Simulation summary

Within r2SCAN+rVV10, an aluminum dopant on a zinc site in In2MnZnF6 (Fm-3m) (substituted fraction x = 1/4) (remark: doubtful: the moment doesn't fit the electron count, so bands are partly filled on this k-mesh) is found to have a total spin moment ms of the cell of 19.89 μB and a highest spin magnetic moment among all atomic sites of 4.406 μB.

Within PET-OMAD-S+D3(BJ) (machine-learned potential), an ultrathin sheet of HfZr2S3Se3 (R3) (1L) is found to have a formation enthalpy of -1.34 eV atom⁻¹.

Sc5ZrP6 (C2/m) was studied in r2SCAN meta-GGA (remark: doubtful), where its density of states N(E) averaged over approximately EF ± 0.4 eV equals 0.197 states/eV per atom.

Within r2SCAN+rVV10, a neutral niobium-on-cobalt antisite in double perovskite Sr2CoNbO6 (Fm-3m) (40-atom supercell, referenced to the pure elements) (remark: doubtful: the cells may be in different spin or electronic states, so their differences needn't come from the stated change) is found to have a ΔEf of -3.10 eV.

Within r2SCAN0, CdZn3S4 (P-4m2) is found to have a theoretical maximum bandgap in the neighbourhood of the Fermi energy of 3.919 eV and a theoretical energy separation between the highest filled and lowest empty states of 3.919 eV. As measured, Cd0.25Zn0.75S (alloy, P63mc) has a band gap of 3.2 eV (film, optical absorption).

A platinum dopant on a nickel site (site 1 of 2) in Zr2Ni2P3 (P-1) (substituted fraction x = 1/8) was studied in r2SCAN meta-GGA, where its a-axis lattice constant equals 3.674 Å, its length of lattice vector b equals 7.017 Å, its lattice constant c equals 8.853 Å, its ⟨d⟩ from the doped site to its 4 NNs equals 2.346 Å and its volumetric strain based on volume per atom equals 1.614 %.

Within DFT (PBEsol), a (100) slab of Ca2CuFeO3Se (P4/nmm) (thickness t = 5.7 Å) is found to have an E_surf of 0.86 J/m2.

TiAu2Al (P4/mmm) was studied in DFT-LDA, where its density of states N(E) averaged over approximately EF ± 0.2 eV equals 0.838 states/eV per atom, its average band velocity magnitude at EF equals 4.184 10⁵ m/s and its highest spin magnetic moment among all atomic sites equals 0.000 μB.

Within r2SCAN meta-GGA, a (010) slab of CoPt3Ni2 (Cmmm) (thickness t = 5.7 Å) is found to have a total magnetic moment per atom of 0.90 μB/atom.

Within r2SCAN meta-GGA, the (100) surface of CuMoO4-III (P-1) (4.6 Å film) (remark: not the ground state) is found to have a mean NN distance of 1.747 Å, an extent of the slab's atomic coordinates along the surface normal of 4.840 Å and a shortest interatomic distance of 1.702 Å.

A neutral In-on-Tl antisite (site 2 of 2) in Tl3In2I5 (C2/m) (30-atom cell, from the pure elements) was studied in SOGGA (remark: doubtful: it includes the strain energy of another functional's geometry), where its ΔEf equals 0.46 eV.

A (110) film of IrRh4 (about 8 Å thick ({210} on the underlying cubic axes)) was studied in HSE12s, where its density of states N(E) averaged over approximately EF ± 0.2 eV equals 1.104 states/eV per atom.

Within r2SCAN meta-GGA, a (010) slab of HgGa2Se2 (C2/m) (thickness t = 5.6 Å) is found to have a theoretical energy gap of 0.99 eV.

A phosphorus dopant on a selenium site (3-fold site) in a sheet of PtTa2S2Se4 (25% P substitution) was studied in DFT-LDA, where its density of states N(E) averaged over approximately EF ± 0.4 eV equals 0.395 states/eV per atom.

Within HSE12, a (001) slab of BaSiTe3 (P-1) (thickness t = 7.9 Å) is found to have a theoretical smallest direct gap of 2.266 eV.

A tin dopant on an antimony site (site 1 of 4) in Al7P2AsSb4 (R3m) (substituted fraction x = 1/16) was studied in rev-vdW-DF2 (remark: doubtful: it includes the strain energy of another functional's geometry), where its energy of substitution equals 0.93 eV.

Within r2SCAN+SOC, RuCuCo2Al4 (I4/mmm) is found to have a density of states N(E) averaged over approximately EF ± 0.4 eV of 0.353 states/eV per atom.

Ni substituting for Cu (next to 12 Cu) in AgCu4 (I4/mmm) (1 in 20) was studied in r2SCAN meta-GGA, where its energy of substitution equals 0.05 eV.

TiCo5Al4 (P4/mmm) was studied in N12, where its density of states N(E) averaged over approximately EF ± 0.4 eV equals 0.641 states/eV per atom and its highest spin magnetic moment among all atomic sites equals 0.000 μB.

CoPtCu12 (R-3) was studied in r2SCAN meta-GGA (remark: not the ground state), where its V/N equals 11.8 Å³/atom.

A tin dopant on a magnesium site in SrMgAu2Ga2 (P-3m1) (substituted fraction x = 1/9) was studied in DFT-LDA (remark: doubtful: it includes the strain energy of another functional's geometry), where its energy of substitution equals 1.21 eV.

Ta2Mo2Si2BC5 (Cm) (close dopant pair) was studied in rSCAN, where its density of states N(E) averaged over approximately EF ± 0.4 eV equals 0.459 states/eV per atom.

Within HISS+SOC, the (100) surface of InGa3Al2N6 (C2) (4.8 Å film) is found to have a theoretical energy gap of 3.01 eV.

Within r2SCAN meta-GGA, a neutral zinc-on-zirconium antisite in ZrAuZn4 (P6/mmm) (36-atom host supercell) is found to have a density of states N(E) averaged over approximately EF ± 0.4 eV of 0.331 states/eV per atom.

A (11-20) slab of Li2BaSrSb2 (P-3m1) (thickness t = 7.2 Å) was studied in DFT (PBEsol), where its CBM depth below vacuum equals 2.86 eV.

Within r2SCAN meta-GGA, a (10-11) slab of α-rhombohedral B (thickness t = 8.0 Å) is found to have a theoretical energy gap of 0.00 eV. In experiments on bulk B (phase not stated), the band gap is 1.56 eV (indirect, extrapolated to 0 K, optical absorption).

A film with its surfaces parallel to the (100) planes of PtSnSe (about 9 Å thick, with silicon in place of the outermost tin) was studied in HSE06 hybrid DFT, where its CBM depth below vacuum equals 4.55 eV.

A (001) slab of Ru3Rh2CoAl6 (Immm) (thickness t = 12.5 Å) was studied in r2SCAN+rVV10, where its WF equals 4.84 eV.

Within HSEsol, a neutral silicon-on-magnesium antisite (site 2 of 2) in Mg2YSi2 (P4/mmm) (30-atom host supercell) is found to have a density of states N(E) averaged over approximately EF ± 0.4 eV of 0.303 states/eV per atom.

Within PET-OMat-S (machine-learned potential), a carbon dopant on a nitrogen site (site 2 of 5) in In3Ga3N5As (P3m1) (substituted fraction x = 1/20) is found to have an energy of substitution of 2.17 eV.

Nb3CrAl2C2 (P3m1) was studied in PET-OMat-S (machine-learned potential), where its softest optical mode frequency at q = 0 (negative if unstable) equals 83.25 1/cm.

A (010) slab of CdGaNO (Pca21) (thickness t = 13.8 Å) was studied in HSE06 hybrid DFT, where its CBM depth below vacuum equals 3.59 eV.